Simulation summary

compound & symmetry & case & theory & remark & result & measured \\
\hline
ScBiFe$_2$O$_6$ & R3, #146 & +1.5% (0001) biaxial strain & PET-OMat-S (machine-learned potential) & - & average volume per atom 12.3 A^3/atom & - \\
WPCl & P-6m2, #187 & at 1 GPa & PBEsol & - & theoretical energy band gap 0.00 eV & - \\
GeSi$_5$ & Imm2, #44 & - & r²SCAN & - & theoretical energy band gap 0.76 eV & - \\
GeSiO4 & Cmmm & - & GLLB-SC & - & direction-averaged hole mass m$_h$ (harmonic mean) 1.503 m₀ & - \\
Na2PdC2 & P-3m1 & - & LDA & - & isotropic shear modulus μ (Hill approximation) 23.40 GPa; Hill-averaged Young's modulus 61.49 GPa; elastic constant C$_{11}$ 52.20 GPa; elastic constant C$_{12}$ 25.22 GPa; elastic constant C$_{13}$ 19.49 GPa & - \\
Tl$_2$OsCl$_3$Br$_3$ & Fmm2, #42 & +3.6% (001) biaxial strain & PBEsol & - & density of states N(E) averaged over approximately E$_F$ ± 0.2 eV 0.511 states/eV per atom; spin polarisation of the electronic states near the Fermi level -95.26 %; highest spin moment of any atom 1.252 μ_B; E$_{strained}$ − E$_{unstrained}$ 4.138 meV per atom; mean biaxial stress (tension positive) 0.661 GPa & - \\
ZrPtSi$_2$ & Pmma, #51 & - & LDA & - & formation energy per atom -0.74 eV atom⁻¹ & - \\
Na$_2$Li$_2$OSe & R3m, #160 & at 6 GPa & HSE06@PBE & - & theoretical minimum vertical band gap 2.918 eV & - \\
Cs$_2$PbGeBr$_6$ & P4/mmm, #123 & - & PBE & - & calculated density 4.296 g cm⁻³; mean nearest-neighbour (NN) spacing 3.089 Å; lattice constant a 5.845 Å; lattice parameter c 11.60 Å; Br-site bond length averaged over the 2 nearest neighbours 2.915 Å & - \\
MoSTe & R3m, #160 & at 2 GPa & HSE06@PBE & - & theoretical minimum vertical band gap 2.090 eV & - \\
In$_2$AlP$_3$ & P3m1, #156 & [0001] axis strained uniaxially by -0.8% & GFN1-xTB (tight binding) & - & E$_{strained}$ − E$_{unstrained}$ 0.459 meV per atom; axial stress under uniaxial loading (tensile positive) -0.689 GPa & - \\
Cd$_5$HgS$_6$ & P3m1, #156 & in the Cd$_5$HgSe$_6$ lattice & Stillinger-Weber (force field) & - & lowest zone-centre optic mode frequency (negative when imaginary) 37.33 cm-1 & - \\
graphite (carbon) & P6$_3$/mmc, #194 & +0.5% (0001) biaxial strain & rev-vdW-DF2 & - & E$_{strained}$ − E$_{unstrained}$ 1.614 meV per atom; mean biaxial stress (tension positive) 6.078 GPa & - \\
wurtzite SnC & P63mc & - & LDA & - & energy relative to the Imm2 phase -261.6 meV per atom & - \\
Ba$_3$Ti$_2$SnO$_9$ & Amm2, #38 & - & PBE & - & theoretical minimum vertical band gap 2.508 eV & - \\
Pb2TiSnO6 & I4mm & - & PBE & - & average volume per atom 14.9 A^3/atom & - \\
Ba$_3$ZrTi$_2$O$_9$ & Pmm2, #25 & [001] axis strained uniaxially by +2% & r²SCAN & - & theoretical energy band gap 2.58 eV & - \\
Ti$_3$SiO$_8$ & C2/m, #12 & - & r²SCAN & - & direction-averaged hole mass m$_h$ (harmonic mean) 2.075 m₀ & - \\
wurtzite SiGe & P63mc & +3.6% biaxial strain in the (0001) plane, other dimensions held & PBEsol & without LO-TO splitting & highest optical phonon frequency at Γ 380 cm-1 & Si0.5Ge0.5 (diamond-type random alloy, Fd-3m): highest zone-centre phonon 490 cm⁻¹ (film, 300 K, Raman scattering) \\
PtPdGeSi & Pm, #6 & - & PET-OMat-S (machine-learned potential) & - & lowest zone-centre optic mode frequency (negative when imaginary) 47.00 cm-1 & - \\
Ni4Ge3As9 & Cm & - & PBE & - & average volume per atom 18.3 A^3/atom & - \\
GaIn$_2$NAs$_2$ & I-4m2, #119 & - & PBE+D4 & without LO-TO splitting & highest optical phonon frequency at Γ 408 cm-1 & - \\
NaCl-type aluminum phosphide & - & - & MACE-MPA-0 (machine-learned potential) & - & bulk modulus B$_0$ 96 GPa & AlP (F-43m): bulk modulus 95 GPa \\
Si2GeSn & Pm & - & GFN1-xTB (tight binding) & - & lowest zone-centre optic mode frequency (negative when imaginary) 39.22 cm-1 & - \\